First-principles data

1. La2W2O9 in #2, Hf on the W site (HfW) (5-fold site), 1 in 4: r²SCAN+D3(BJ) calculated widest gap near the Fermi level 2.752 eV, calculated gap between filled and empty levels 0.702 eV
2. Mg2ZnO3 in #164, neutral missing O atom (VO) (next to 6 Mg), 24-atom cell: r²SCAN0 calculated widest gap near the Fermi level 3.098 eV, calculated gap between filled and empty levels 3.098 eV
3. Cs2MgH4 in #139, neutral interstitial O atom (O_i), 63-atom cell: HSE06 calculated widest gap near the Fermi level 4.051 eV, calculated gap between filled and empty levels 4.051 eV
4. SnW2MoS8 in #187: HSE06+D3(BJ) calculated widest gap near the Fermi level 0.490 eV, calculated gap between filled and empty levels 0.490 eV
5. Sc2BiSbTe6 in #1, Y on the Sc site (YSc) (site 2 of 2), 1 in 6: HSE06+D3(BJ) calculated widest gap near the Fermi level 1.119 eV, calculated gap between filled and empty levels 1.119 eV
6. Li4OsH6 in #167: DD-RSH-CAM calculated widest gap near the Fermi level 5.310 eV, calculated gap between filled and empty levels 5.310 eV
7. Hg3ZnTe4 in #160, vanadium on the Zn site, 1 in 4: HSE06 (remark: doubtful: the moment doesn't fit the electron count, so bands are partly filled on this k-mesh) calculated widest gap near the Fermi level 0.316 eV, calculated gap between filled and empty levels 0.000 eV, net spin moment of the cell 2.75 μB, largest spin moment on one atom 2.591 μB
8. Cd2SnBr6 in #12, neutral missing Br atom (VBr) (next to 1 Cd and 2 Sn), 36-atom cell: LDA calculated widest gap near the Fermi level 1.337 eV, calculated gap between filled and empty levels 0.091 eV
9. In3PAs2 in Pm, Te substituting for P (site 1 of 2), 1 in 4: HSE06 calculated widest gap near the Fermi level 0.412 eV, calculated gap between filled and empty levels 0.000 eV; vs experiment: undoped In3PAs2 (alloy, F-43m): band gap 0.7 eV (0 K, transmission edge and photoluminescence)
10. SrCaZnP2 in #36: HSE06 calculated widest gap near the Fermi level 1.556 eV, calculated gap between filled and empty levels 1.556 eV
11. YGe2TaO8 in I-4, neutral Ge vacancy (site 2 of 2), 24-atom cell: PBEsol+SOC (remark: doubtful) calculated widest gap near the Fermi level 2.562 eV
12. MgZnO2 in #156: LDA calculated widest gap near the Fermi level 1.554 eV, calculated gap between filled and empty levels 1.554 eV; vs experiment: MgZnO2 (alloy, P63mc): band gap 4.5 eV (film)